Experimentally, LaFeO3 (orthorhombic perovskite, Pnma) has a saturation moment per atom of 0.0088 μB (single crystal, in a saturating field, weak ferromagnetic moment of canted antiferromagnet, bulk). At the HSE level, LaFeO3 in R3m, No. 160 shows a net magnetization of 0.00 μB per atom.

Experiment gives unstrained FeCo (Pm-3m) a saturation moment per atom of 2.5 μB (0 K). According to GGA-PBE, FeCo in Pm-3m (on the lattice of FePd) has a net magnetization of 2.38 μB per atom.

At the GGA-PBE level, Sr2RuPbO6 in I4/m (on the lattice of Sr2RuSnO6) shows a net magnetization of 0.21 μB per atom.

According to GGA-PBE, NiFe2 in Fm-3m, No. 225 has a net magnetization of 2.17 μB per atom.

Measurements on Co0.75Mn0.25 (alloy, Fm-3m) find a saturation moment per atom of 0.5 μB (magnetisation). According to LDA, MnCo3 in P-6m2 has a net magnetization of 0.41 μB per atom.

At the GGA-PBEsol level, TiBiFe2O6 in R3, No. 146 shows a net magnetization of 0.01 μB per atom.

At the r²SCAN level, LiMn5O7F in R3m, No. 160 shows a net magnetization of 1.50 μB per atom.

According to GGA-PBEsol, Sr2ZrRuO6 in P4/mmm (remark: not the ground state; doubtful) has a net magnetization of 0.08 μB per atom.

At the GGA-PBEsol level, rock salt ErSb in Fm-3m, No. 225 shows a net magnetization of 1.35 μB per atom.

According to GGA-PBEsol, MnRu3 in P4/mmm, No. 123 has a net magnetization of 0.00 μB per atom.

According to GGA-PBEsol, BaFe2TiO6 in P4/mmm, No. 123 (remark: doubtful) has a net magnetization of 0.49 μB per atom.

According to r²SCAN, Ta2RuCo in P4/mmm, No. 123 (remark: not the ground state) has a net magnetization of 0.56 μB per atom.

According to HSE, PbVO3 in P4mm has a net magnetization of 0.20 μB per atom.

At the PBE+D3(BJ) level, SbVTe4 in P-6m2, No. 187 shows a net magnetization of 0.15 μB per atom.

Measurements on CaIrO3 (Cmcm) find a saturation moment per atom of 0.008 μB (polycrystal, 5 K, SQUID magnetometry). According to GGA-PBEsol, CaIrO3 in Cmcm, No. 63 has a net magnetization of 0.12 μB per atom.

At the GGA-PBEsol level, Fe5Ni in Cmmm, No. 65 (at 7.5 GPa) shows a net magnetization of 2.07 μB per atom.

According to GGA-PBEsol, Fe4O3F5 in Amm2, No. 38 (-0.75% uniaxial strain along [010]) has a net magnetization of 0.03 μB per atom.

At the GGA-PBE level, a 2D sheet of ordered TiCl1.5Br1.5 shows a net magnetization of 0.25 μB per atom.

At the GGA-PBEsol level, LuRhCo in Imma, No. 74 (+1.5% biaxial strain in the (001) plane) shows a net magnetization of 0.26 μB per atom.

Measurements on unstrained CrTe (P63/mmc) find a saturation moment per atom of 1.065 μB (10 K, magnetisation against field). According to GGA-PBEsol, NiAs-type CrTe in P63/mmc (+1.5% shear strain between [11-20] and [0001]) has a net magnetization of 1.91 μB per atom.

According to GGA-PBEsol, Mn3Fe5 in Cmm2, No. 35 (at 12 GPa) has a net magnetization of 1.51 μB per atom.

Experiment gives BiFeO3 (perovskite) a saturation moment per atom of 0.01 μB (in a saturating field, 5 K, weak ferromagnetism of canted antiferromagnet, epitaxial film, SQUID magnetometry). According to PBEsol+U, rhombohedral BiFeO3 in R3c, No. 161 (at 1.5 GPa) has a net magnetization of 0.00 μB per atom.

According to HSE, VNb2TaO8 in Cmm2, No. 35 has a net magnetization of 0.33 μB per atom.

According to GGA-PBE, MgV4O8 in F-43m, No. 216 has a net magnetization of 0.45 μB per atom.

At the GGA-PBEsol level, TiVO4 in Pmmm shows a net magnetization of 0.17 μB per atom.

At the r²SCAN level, LiScCoF6 in P4_2nm, No. 102 shows a net magnetization of 0.33 μB per atom.

At the GGA-PBE level, Cr3PtSeTe3 in P3m1, No. 156 shows a net magnetization of 1.21 μB per atom.

At the PBE+U level, ScBiFe2O6 in R3, No. 146 (remark: not the ground state) shows a net magnetization of 1.00 μB per atom.

According to PBE+U, Bi2Cr4O9 in Pbam, No. 55 has a net magnetization of 0.80 μB per atom.

Experimentally, Tb (P63/mmc) has a saturation moment per atom of 9.24 μB (extrapolated to 0 K). According to LDA, alpha-Tb has a net magnetization of 5.89 μB per atom.

At the GGA-PBE level, CdCoO3 in P4/mmm, No. 123 (started as P4/mmm) shows a net magnetization of 0.47 μB per atom.

In experiments on Ti2FeRh5B2 (P4/mbm), the saturation moment per atom is 0.23 μB (5 K, at 7 T). According to GGA-PBE, Ti2FeRh5B2 in P4/mbm, No. 127 has a net magnetization of 0.38 μB per atom.